According to MACE-MPA-0 (machine-learned potential), Sn5SSe2Te2 in R3m (remark: without LO-TO splitting) has a highest phonon wavenumber at q = 0 (without LO–TO splitting) of 187 cm-1.
At the MS-B86bl level, monoclinic YNbO₄ (yttrium niobate) in #13 (remark: doubtful: it includes the strain energy of another functional's geometry) shows a formation enthalpy of -3.10 eV/atom.
According to MS1, tetragonal MgAg₂Sn in #123 has a density of states within about 0.2 eV of the Fermi energy of 0.287 states/eV per atom.
At the r²SCAN level, SrFeCoSi2 in I-4m2 (+1.5% biaxial strain in the (001) plane) shows a density of states within about 0.2 eV of the Fermi energy of 0.534 states/eV per atom, an E_strain of 5.633 meV atom⁻¹ and a mean in-plane stress (negative in compression) of 3.615 GPa.
At the HSE06 level, hexagonal HfN (hafnium nitride) in #194 (remark: doubtful: it includes the strain energy of another functional's geometry) shows a formation enthalpy of -1.75 eV/atom. As measured, HfN (B1, Fm-3m) has a formation enthalpy of -88.2 kcal/mol (298 K).
According to v2-sregTM, trigonal TiCrSi₃C₅ in #156 has a largest atomic spin magnetic moment of 2.023 Bohr magnetons.
According to r²SCAN, monoclinic Au₅Sn in #5 has an atomic volume of 18.4 Å³/atom. When Au5Sn (R32) is measured, the volume is 17.88 Å³/atom (diffraction).
At the DD-r²SCANH level, tetragonal ordered Zn₀.₅Cd₀.₅Te in #115 (2 + 2 superlattice) shows a calculated band-gap energy of 2.06 eV.